When ScPdSi in P63/mmc, #194 (in the LaPdSi lattice) is calculated with HSE06, the calculated band gap is 0.0 eV. As measured, unstrained ScPdSi (Pnma) has a band gap of 0 eV (a metal, no gap).
When Mg3Te2S in Cc, #9 (+1.5% (001) biaxial strain, out-of-plane dimension fixed) is calculated with M05-2X, the calculated band gap is 5.0 eV.